First-principles data

With SevenNet-l3i5 (machine-learned potential), we obtain for SnSb [Pmna] (-3% biaxial strain in the (001) plane) a volume of 28 Å³ per atom. In experiments on unstrained SnSb (Fm-3m), the volume is 28.79 Å³/atom (diffraction).
Calculations on AuAg₂Cl₃ [Cmcm] with vdW-DF-C09 yield a volume of 21 Å³ per atom.
With SevenNet-0 (machine-learned potential), we obtain for AgCu₅Sn₂ [Pm] (+1% biaxial strain in the (001) plane) a volume of 15 Å³ per atom.
Calculations on InAgSi₂O₆ [I4̄2m] (at 4 GPa) with SevenNet-l3i5+D3(BJ) (machine-learned potential) yield a volume of 9 Å³ per atom.
With DFT (PBE), we obtain for CoAuAl [Pm] (at 2.5 GPa) a volume of 14 Å³ per atom.
With PET-OMat-S (machine-learned potential), we obtain for PbAl₂ZrO₆ [R32] (at 4.5 GPa) a volume of 11 Å³ per atom.
Calculations on cubic ZrO₂ [Fm3̄m] with MACE-MPA-0 (machine-learned potential) yield a volume of 11 Å³ per atom. Experimentally, it has a volume of 11.34 Å³/atom (diffraction).
With PET-OMat-S (machine-learned potential), we obtain for ordered TiSi₀.₅Ge₀.₅ [P2/m] (-3.6% uniaxial strain along [100]) a volume of 15 Å³ per atom.